Calculated properties

Task: estimate the r²SCAN result for ZnNi3O4 (space group Pm-3m).
Answer: average volume per atom 9 Å^3/atom

Q: What does r²SCAN give for PdPtAg2 (space group R-3m)?
A: The average volume per atom is 16 Å^3/atom.

Q: What does r²SCAN give for MgAc2ZrO6 (space group R-3)?
A: The average volume per atom is 14 Å^3/atom.

Q: What does r²SCAN give for Fe5Co8Ga3 (space group Pm-3m)?
A: The average volume per atom is 11 Å^3/atom.

Task: estimate the r²SCAN result for Lu3MgAu2In3 (space group P-62m).
Answer: average volume per atom 22 Å^3/atom

Q: What does GGA-PBE give for ZrMn2Si2 (space group I4/mmm)?
A: The average volume per atom is 14 Å^3/atom.

Task: estimate the r²SCAN result for Zr2Co3Sb2 (space group P-4m2).
Answer: average volume per atom 17 Å^3/atom

Q: What does r²SCAN give for TlBiF6 (space group Amm2)?
A: The average volume per atom is 13 Å^3/atom.

Task: estimate the GGA-PBE result for K2NpO4 (space group I4/mmm).
Answer: average volume per atom 18 Å^3/atom

Task: estimate the r²SCAN result for NaSe (space group P63/mmc).
Answer: average volume per atom 25 Å^3/atom

Task: estimate the GGA-PBE result for MoAs2 (space group C2/m).
Answer: average volume per atom 17 Å^3/atom
Measurements on MoAs2 (C2) find a volume of 16.77 Å³/atom (diffraction).

Q: What does r²SCAN give for TaVB2 (space group Amm2)?
A: The average volume per atom is 10 Å^3/atom.